Calculated properties

| crystal | symmetry | system | theory | result | observed |
|---|---|---|---|---|---|
| Rb₂CdO₂ | Ibam | keeping the Rb₂ZnO₂ lattice | DFT-PBEsol | lowest optical phonon at the zone centre (negative if imaginary) 45.84 cm⁻¹; mean electronic relative permittivity 3.795; long-wavelength refractive index (mean over directions) 1.948 | - |
| Cu2CdGeS4 | I-42m | - | DFT (LDA) | computed band gap 0.31 eV | Cu2CdGeS4 (Pmn21): band gap = 2.04 eV (powder, external quantum efficiency edge) |
| GaAlS₂Se | Cm | (100) in-plane biaxial strain of -0.5% | r2SCAN+D3(BJ)-ATM | mean electronic relative permittivity 5.308; long-wavelength refractive index (mean over directions) 2.304 | - |
| LuSc₃In₄ | I4/mmm | - | DFT-HSE06 | formation energy -0.49 eV per atom | - |